DFT results

Task: estimate the PBEsol result for hexagonal close-packed Ni.
Answer: lattice constant a 2.444 Å, lattice constant c 4.020 Å, density 9.375 g/cm³, mean distance to the nearest neighbour 2.444 Å and shortest distance between two atoms 2.444 Å
As measured, it has a = 2.5, c = 4.09 Å (α, hcp). As measured, Ni (Fm-3m) has a density of 8.908 g/cm³ (298 K).

Q: What does r2SCAN give for cubic SnSi3Ge4 in P-43m?
A: The lattice constant a is 5.687 Å.

Task: estimate the PBEsol result for Se_{N} in tetragonal Zr2N in P4_2/mnm (on 1 of 8 sublattice sites).
Answer: lattice constant a 5.457 Å, lattice constant c 3.339 Å, mean distance from the doped site to its 6 nearest neighbours 2.497 Å and change in volume per atom 5.242 %

Q: What does PBE give for As substituting for S in Zn2SSe in P3m1 (under +1% of biaxial strain in the (0001) plane, 1 in 9)?
A: The lattice constant a is 3.985 Å, the lattice constant c is 6.474 Å, the mean distance from the doped site to its 4 nearest neighbours is 2.422 Å and the change in volume per atom is 0.484 %.

Q: What does PBEsol give for S substituting for Sb in hexagonal LiZnSb in P63mc (12.5% S)?
A: The lattice constant a is 4.374 Å, the lattice constant c is 7.026 Å, the mean distance from the doped site to its 10 nearest neighbours is 2.869 Å and the change in volume per atom is -1.885 %.

Task: estimate the PBEsol result for rhombohedral Li4NCl in R-3m.
Answer: lattice constant a 3.612 Å, lattice constant c 19.63 Å, density 1.734 g/cm³, mean distance to the nearest neighbour 2.067 Å and shortest distance between two atoms 1.903 Å
In experiments on it, a = 3.661, c = 19.743 Å (powder X-ray diffraction).

Q: What does r2SCAN give for Al substituting for Cd in spinel CdCr2O4 in Fd-3m (1 in 4)?
A: The lattice constant a is 8.560 Å, the mean distance from the doped site to its 4 nearest neighbours is 1.837 Å and the change in volume per atom is -2.657 %.

Q: What does PBE give for tetragonal Hf2CN in P4/mmm?
A: The lattice constant a is 3.252 Å and the lattice constant c is 4.593 Å.